DFT (LDA) gives tetragonal HfZr$_{2}$Cu in No. 123 a lowest optical phonon at the zone centre (negative if imaginary) of 95.90 cm⁻¹. r2SCAN+D3(BJ)-ATM gives monoclinic TiTa$_{2}$SnS$_{8}$ in No. 10 a volume of 20.9 Å³ per atom. DFT (r2SCAN) gives TaNbO5 in Pm a volume of 13.8 Å³ per atom. DFT-PBEsol gives NbFeGa5 in P4/mmm a theoretical band gap of 0.00 eV. MS-PBEl predicts that tetragonal RbCo$_{2}$Se$_{2}$ in No. 139 (in the unit cell of CsCo$_{2}$Se$_{2}$) (remark: doubtful: it relaxed to a cell whose proportions differ from the given one's by over 8%) has a magnetic moment of 0.97 μB per atom. DFT-PBEsol predicts that trigonal Al$_{3}$Ga$_{3}$P$_{2}$As$_{4}$ in No. 156 has a hole mass (harmonic mean over directions) of 0.203 m_e. TASK gives cubic methane (CH$_{4}$) in No. 217 (external pressure of 1 GPa) an electron effective mass of 0.64 electron masses. PBEsol+D3 predicts that orthorhombic silver copper sulfide (AgCuS) in No. 63 (ε$_{biax}$ = -2% in the (001) plane) (remark: doubtful: it relaxed to a cell whose proportions differ from the given one's by over 8%) has a volume of 16.4 Å³ per atom. Measurements on unstrained AgCuS (Cmcm) find a volume of 18.00 Å³/atom (diffraction). DFT-PBEsol gives monoclinic Sc$_{2}$Mn$_{2}$CSi$_{2}$ in No. 12 (moments aligned ferromagnetically) a density of states within about 0.2 eV of the Fermi level of 0.608 states/eV per atom, a spin polarisation near the Fermi level of 27.24 % and a largest spin moment on one atom of 0.712 μB. HSEsol predicts that monoclinic Ti$_{2}$RuFeO$_{6}$ in No. 8 has a largest spin moment on one atom of 3.657 μB. DFT (r2SCAN) predicts that monoclinic Ag$_{7}$Cu$_{3}$ in No. 12 (external pressure of 12 GPa) has a density of states within about 0.2 eV of the Fermi level of 0.241 states/eV per atom. hybrid DFT (HSE06) gives cubic V$_{2}$WFe in No. 225 (remark: without LO-TO splitting) a highest zone-center phonon of 272 cm⁻¹. hybrid DFT (HSE06) gives KAuPSe3 in C2/m (+2.4% uniaxial strain along [100]) a longest distance from Se to its first shell of neighbours of 2.417 Å and a mean transverse strain of -0.415 %. TASK predicts that monoclinic Si$_{2}$H$_{7}$NS in No. 9 has a theoretical band gap of 4.19 eV. vdW-DF3-opt1 predicts that cubic NbInF$_{3}$ in No. 221 has a theoretical band gap of 0.00 eV. DFT (LDA) predicts that cubic VMo$_{3}$ in No. 225 (external pressure of 2.5 GPa) has a reflectance at 589 nm of 61.89 %, a refractive index at 589 nm of 4.024, an extinction coefficient at 589 nm of 4.123, a refractive index at 193 nm of 0.684 and an extinction coefficient at 193 nm of 2.988. mTASK gives Ag3PS4 in Pmn21 (-2.4% uniaxial strain along [010]) a theoretical band gap of 2.55 eV. As measured, unstrained Ag3PS4 (Pmn21) has a band gap of 2.43 eV (powder, diffuse reflectance). DFT-PBEsol predicts that HfSnO4 in Cmmm has an elastic Debye temperature of 497.8 K. MS2 gives cubic CaPbY$_{4}$O$_{8}$ in No. 216 a hole mass (harmonic mean over directions) of 2.064 m_e. EAM (force field) gives orthorhombic PtAgCuAl in No. 47 (ε$_{biax}$ = +0.8% in the (001) plane) (remark: doubtful: it relaxed to a cell whose proportions differ from the given one's by over 8%) a volume of 14.7 Å³ per atom. MACE-MPA-0 (machine-learned potential) predicts that Cd5HgS5Te in P3m1 has a shear modulus (Hill average) of 13.75 GPa, a Young's modulus (Hill average) of 37.42 GPa, an elastic constant C11 of 62.32 GPa, an elastic constant C12 of 37.11 GPa, an elastic constant C13 of 31.88 GPa and an elastic constant C33 of 77.18 GPa. mBEEF gives tetragonal YCr$_{2}$Ga$_{2}$ in No. 139 a density of states within about 0.2 eV of the Fermi level of 0.608 states/eV per atom and a largest spin moment on one atom of 3.610 μB. PBEsol+D3 predicts that In3Ga2SbAs4 in Cm has a volume of 27.1 Å³ per atom. DFT (r2SCAN) gives monoclinic Li$_{2}$CrBr$_{4}$ in No. 12 a formation energy of -1.54 eV per atom.